Within HSE06+D3(BJ), 2H-CuGaO2 [P63/mmc] (+0.8% biaxial strain in the (0001) plane) is found to have a calculated lowest direct bandgap of 3.474 eV. Experimentally, unstrained CuGaO2 (Pna21) has a band gap of 1.47 eV (powder, diffuse reflectance absorption edge). Na4TeO5 [P-1] (-2.4% biaxial strain in the (100) plane) was studied in GGA-PBE, where its calculated lowest direct bandgap equals 2.207 eV. Bi1 Cu1 O2 [P3m1] (P = 4 GPa) was studied in PBE+U+D3(BJ), where its calculated lowest direct bandgap equals 1.920 eV. ordered CsBaCl1.5Br1.5 [Pmm2] was studied in HSE06@PBE, where its calculated lowest direct bandgap equals 5.323 eV.